Simulation summary

compound & space group & case & method & remark & result & lab value \\
\hline
silver tetrathioarsenate (Ag$_{3}$AsS$_{4}$) & Pmn2$_{1}$, #31 & - & HSE & - & average volume per atom 23.1 Å3/atom & volume 22.33 Å³/atom (diffraction) \\
rock-salt barium monotelluride & - & - & BLYP & - & reciprocal of the direction-averaged inverse hole effective mass 0.381 mₑ & - \\
HfS2 & R-3m & at 1.5 GPa & vdW-DF2 & - & average volume per atom 23.7 Å3/atom & - \\
ordered Zr$_{0.75}$Ti$_{0.25}$S$_{2}$ & R$\bar{3}$m, #166 & - & HSE & - & calculated bandgap energy 0.84 eV & - \\
RuNi$_{4}$ & R$\bar{3}$m, #166 & - & GGA-PBEsol & without LO-TO splitting & top zone-centre optical mode 296 1/cm & - \\
Na$_{4}$SrAs$_{2}$ & R$\bar{3}$m, #166 & - & MACE-MPA-0 (machine-learned potential) & - & ΔE$_{f}$ -0.57 eV/atom & - \\
TiSTe & C2/m, #12 & - & DFT-LDA & - & ΔE$_{f}$ -1.14 eV/atom & - \\
In2AlSb3 & Cm & - & GGA-PBEsol & - & minimum optical phonon frequency ω$_{min}$ at the Γ point (imaginary modes negative) 37.66 1/cm & - \\
zinc aluminum selenide (ZnAl$_{2}$Se$_{4}$) & P$\bar{4}$2m, #111 & uniaxial [110] strain of +0.75% & PBEsol+U & - & static dielectric constant κ 9.4 & - \\
TiW$_{2}$C$_{2}$ & Immm, #71 & - & DFT-LDA & - & average volume per atom 11.4 Å3/atom & - \\
VTa4MoC6 & P-3m1 & - & DFT-LDA & - & calculated bandgap energy 0.00 eV & - \\
K$_{4}$H$_{4}$TeS$_{3}$ & P1, #1 & - & HSE & - & average electron effective mass 0.41 mₑ & - \\
AgMnInS$_{3}$ & P1, #1 & - & GGA-PBEsol & - & average volume per atom 22.4 Å3/atom & - \\
MoAu & Pmmn, #59 & in the TaAu lattice & rSCAN & - & DOS near E$_{F}$ (about ±0.2 eV) 0.753 states/eV per atom & - \\
alpha-ZnP2 & P43212 & -2.25% uniaxial strain along [001], other dimensions held & r2SCAN+D3(BJ) & - & direction-averaged optical dielectric constant 9.081; zero-frequency electronic refractive index (directional average) 3.014 & unstrained ZnP2 (P41212): refractive index 3.28 (single crystal, at 632.8 nm, in the basal plane, 293 K) \\
vacancy-ordered double perovskite cesium hexabromozirconate & - & in the Rb$_{2}$ZrBr$_{6}$ lattice & DFT-LDA & - & direction-averaged optical dielectric constant 3.740; zero-frequency electronic refractive index (directional average) 1.934; birefringence Δn (n$_{e}$ − n$_{o}$) 0.000 & - \\
SnSi$_{6}$C$_{7}$ & R3m, #160 & - & HSE & - & calculated lowest direct bandgap 3.406 eV & - \\
Na$_{2}$LaBiTeS$_{3}$ & Pm, #6 & - & r²SCAN & doubtful & reciprocal of the direction-averaged inverse hole effective mass 0.767 mₑ & - \\
Ti2NbAu & Fm-3m & - & GGA-PBEsol & - & average volume per atom 16.1 Å3/atom & - \\
AgRhSe$_{2}$ & R3m, #160 & - & r²SCAN & - & volumetric mass density 7.803 g cm⁻³; mean nearest-neighbour distance 2.602 Å; length of lattice vector a 3.707 Å; cell length c 19.78 Å; average of the 16 shortest interatomic distances from the Ag site 3.433 Å & - \\
ordered W$_{0.25}$Mo$_{0.75}$Ru & P$\bar{6}$m2, #187 & - & r²SCAN & - & DOS near E$_{F}$ (about ±0.2 eV) 0.829 states/eV per atom & - \\
ordered Mg$_{0.5}$Cd$_{0.5}$Se & R3m, #160 & - & DFT-LDA & - & calculated lowest direct bandgap 1.073 eV & - \\
VTaO$_{5}$ & C2/c, #15 & - & HSE & - & calculated lowest direct bandgap 4.021 eV & - \\
NbTi$_{5}$C$_{6}$ & P$\bar{3}$m1, #164 & - & r²SCAN & - & average volume per atom 10.3 Å3/atom & - \\